1. MgS₂ (P6₃/mmc): revPBE+D4 atomic volume 19.9 Å³/atom
2. ErSi2 (P6/mmm), -1% biaxial strain in the (0001) plane: CHGNet 0.3.0 (machine-learned potential) atomic volume 18.7 Å³/atom
3. HfZrWN₃ (P3m1): RPBE atomic volume 11.4 Å³/atom
4. HfZrNb2Si4 (Pmmm), at 3 GPa: PBEsol atomic volume 16.0 Å³/atom
5. Ga₈P₃As₂Sb₃ (Pm), +1.2% (100) biaxial strain: LDA atomic volume 23.8 Å³/atom
6. TaMoS₂Se₂ (P-6m2), +1.2% (0001) biaxial strain: PBE+D3(BJ) atomic volume 19.6 Å³/atom
7. MgCd2CuS4 (P3m1): r2SCAN atomic volume 22.6 Å³/atom
8. InGa₂As₃ (P3m1): PW91 atomic volume 26.0 Å³/atom
9. Na₂OsO₄ (P-62m): PBE atomic volume 12.4 Å³/atom
10. TiTa₂NbC₄ (R3m): PET-MAD-S 1.6 (machine-learned potential) atomic volume 10.9 Å³/atom
11. MnCr₂O₄ (I4₁md), -1.5% (100) biaxial strain: PET-OMat-S (machine-learned potential) atomic volume 11.2 Å³/atom; vs expt.: unstrained MnCr2O4 (Fd-3m): volume 10.72 Å³/atom (diffraction)
12. Ir₂PtNiSi₄ (Pm), +3% [001] uniaxial strain: PBE atomic volume 14.4 Å³/atom
13. WSeTe (Pm), +1% biaxial strain in the (001) plane: optB88-vdW atomic volume 24.9 Å³/atom
14. Zn₂ScAl₃O₈ (R-3m), -0.8% (0001) biaxial strain: CHGNet 0.3.0 (machine-learned potential) atomic volume 10.2 Å³/atom
15. ordered AlAs₀.₅Sb₀.₅ (R3m): LDA atomic volume 25.5 Å³/atom
16. CO₂ (P3₁21): PBEsol+D3 atomic volume 7.1 Å³/atom; vs expt.: CO2 (Pa-3): volume 14.82 Å³/atom (150 K, diffraction)